At the PBE level, BaAuBi (F-43m) shows a formation energy per atom of -0.69 eV/atom.
According to r2SCAN+rVV10, hexagonal ScAuS₂ (P6₃/mmc, no. 194) has a formation energy per atom of -1.37 eV/atom.
According to r²SCAN, B4AsP3 (I-42m) has a formation energy per atom of -0.38 eV/atom.
At the r2SCAN+rVV10 level, alpha-As2Te3 (C2/m) shows a formation energy per atom of -0.01 eV/atom. Experiment gives As2Te3 (C2/m) a formation enthalpy of -38 kJ/mol.
At the r²SCAN level, half-Heusler RuTiSb (F-43m, no. 216) shows a formation energy per atom of -0.54 eV/atom.
According to PBE, BaRu4B4 (P42/n) has a formation energy per atom of -0.24 eV/atom.
At the r²SCAN level, cubic AgSc₃N (Pm-3m, no. 221) shows a formation energy per atom of -1.00 eV/atom.
At the r2SCAN+rVV10 level, orthorhombic Zn₅Cs₂O₆ (F222, no. 22) shows a formation energy per atom of -1.47 eV/atom.
At the r²SCAN level, trigonal Hg₃PCl₃ (P-3m1, no. 164) shows a formation energy per atom of -0.60 eV/atom.
According to r²SCAN, monoclinic AlScCu₂O₄ (C2/m, no. 12) has a formation energy per atom of -2.38 eV/atom.
At the r2SCAN+rVV10 level, vacancy-ordered double perovskite rubidium hexabromoplatinate(IV) (Fm-3m, no. 225) shows a formation energy per atom of -1.19 eV/atom.
At the r²SCAN level, famatinite (Cu₃SbS₄) shows a formation energy per atom of -0.31 eV/atom. In experiments on it, the formation enthalpy is -200 kJ/mol (298 K, EMF).
According to r²SCAN, hexagonal PdNdSb (P6₃/mmc, no. 194) has a formation energy per atom of -1.19 eV/atom.
According to r²SCAN, KNa2BN2 (I4/mmm) has a formation energy per atom of -0.66 eV/atom.
According to r²SCAN, tetragonal Rh₂MnRe (P4/mmm, no. 123) has a formation energy per atom of -0.28 eV/atom.
According to r²SCAN, orthorhombic Al₄LaSr (Imm2, no. 44) has a formation energy per atom of -0.37 eV/atom.
At the r²SCAN level, rock salt strontium monoxide (Fm-3m, no. 225) shows a formation energy per atom of -2.98 eV/atom. When it is measured, the formation enthalpy is -592 kJ/mol (298 K, Kubaschewski thermochemical tables).
According to r²SCAN, LiMg6Zn2ScO10 (C2/m) has a formation energy per atom of -2.73 eV/atom.
At the r²SCAN level, orthorhombic La₂PO₂ (Cmce, no. 64) shows a formation energy per atom of -2.92 eV/atom.
At the r²SCAN level, tetragonal BaBr₂·2H₂O (I4mm, no. 107) shows a formation energy per atom of -1.53 eV/atom. Measurements on BaBr2(H2O)2 (C2/c) find a formation enthalpy of -1366.1 kJ/mol (298 K).
According to r²SCAN, tetragonal Au₂Os₃Hf₄K (P4/mmm, no. 123) has a formation energy per atom of -0.58 eV/atom.
At the r²SCAN level, hexagonal Al₄HoLa (P6/mmm, no. 191) shows a formation energy per atom of -0.53 eV/atom.
At the r²SCAN level, CaZnSi3O8 (P-1) shows a formation energy per atom of -2.91 eV/atom.
At the r²SCAN level, triclinic iridium ditelluride (P-1, no. 2) shows a formation energy per atom of -0.31 eV/atom.